First-principles data

Mg4S2SeTe (Cmmm) by DFT-PBEsol → V/N 20.3 Å3/atom
InGa3O6 (Cm) by mBJ → calculated VBM–CBM gap 3.44 eV; vs observed: (In0.25Ga0.75)2O3 (alloy): band gap 4.55 eV (PLD film)
GeSi2 (C2/m), -4.5% biaxial strain in the (001) plane by DFT-PBEsol → a 19.34 Å, cell length b 3.724 Å, c-axis length 6.858 Å, volumetric mass density 3.644 g cm⁻³, nearest-neighbor distance averaged over all atoms 2.311 Å, shortest Ge–neighbor distance in the first coordination shell 2.336 Å
Cd3Hg2S3Se2 (R3m), -1.5% biaxial strain in the (0001) plane by DFT (r2SCAN) → V/N 26.6 Å3/atom
HfZr3O8 (P-42m) by DFT-PBEsol → me* 0.78 m_e
GeSiN2O (P21), +2.4% biaxial strain in the (001) plane by DFT (LDA) → harmonic average of the effective mass of holes over crystal directions 3.944 m_e, strain energy 11.24 meV per atom, mean in-plane normal stress in the tension-positive convention 6.026 GPa
Cl3Ni3P3Te (R3), ε_[0001] = -1.6%, uniaxial by PBE+D3(BJ) → average lateral strain 0.404 %
GeSi3 (P-4m2) by DFT-PBE → bulk modulus B 81 GPa
Al8HoMn4 (I4/mmm) by DFT-PBE → V/N 15.0 Å3/atom
rock-salt nickel monoxide, with the lattice vectors of MnO by MACE-MPA-0 (machine-learned potential) (remark: without LO-TO splitting) → highest Γ-point phonon frequency 176 cm^-1; vs observed: NiO (Fm-3m): highest zone-centre phonon 399 cm⁻¹ (at room temperature, by infrared reflectivity, on a single crystal)
Al2NAs (P3m1), on the lattice of Ga2NAs by DFT-PBEsol → nearest-neighbor distance averaged over all atoms 2.073 Å, mean first-shell distance at the Al site 2.062 Å
O6Pb2SnTi (Pmm2) by DFT-PBEsol → harmonic average of the effective mass of holes over crystal directions 0.562 m_e
ordered CdS0.5Te0.5 (R3m) by Stillinger-Weber (force field) → V/N 29.1 Å3/atom
N2TaW (Cm), biaxially strained by +1.6% in the (001) plane, cell otherwise fixed by DFT (r2SCAN) → nearest-neighbor distance averaged over all atoms 2.027 Å, shortest Ta–neighbor distance in the first coordination shell 2.011 Å, longest center-to-vertex distance in the Ta coordination polyhedron 2.113 Å
CuMo2Rh2 (I4mm) by SevenNet-0 (machine-learned potential) (remark: without LO-TO splitting) → highest Γ-point phonon frequency 236 cm^-1
GeBi2Sb2I2 (R-3m), -1.6% biaxial strain in the (0001) plane by rev-vdW-DF2 → strain along the (0001) plane normal 1.328 %
GaScSi2O7 (C2) by MACE-MPA-0 (machine-learned potential) → formation energy per atom -2.89 eV atom⁻¹
S3Se2Sn6Te (P2/m) by PET-OMat-S (machine-learned potential) (remark: without LO-TO splitting) → highest Γ-point phonon frequency 183 cm^-1
In2N5Sc2Y (R-3m), +0.5% equibiaxial strain in (11-20) by MACE-MPA-0 (machine-learned potential) → V/N 12.8 Å3/atom
PbSi5N8 (Pm) by GFN1-xTB (tight binding) (remark: doubtful) → me* 1.61 m_e
N3TiZr2 (P2/m) by PET-OMAD-S (machine-learned potential) (remark: without LO-TO splitting) → highest Γ-point phonon frequency 604 cm^-1
rock-salt hafnium mononitride (Fm-3m) by DFT (r2SCAN) → V/N 11.6 Å3/atom; vs observed: volume 11.53 Å³/atom (diffraction)
rhombohedral lanthanum gallium oxide, +1.2% equibiaxial strain in (0001) by PET-OMAD-S+D3(BJ) (machine-learned potential) (remark: without LO-TO splitting) → highest Γ-point phonon frequency 664 cm^-1
Al2GaS6Sc (R3) by PET-MAD-S 1.6 (machine-learned potential) → bulk modulus B 94 GPa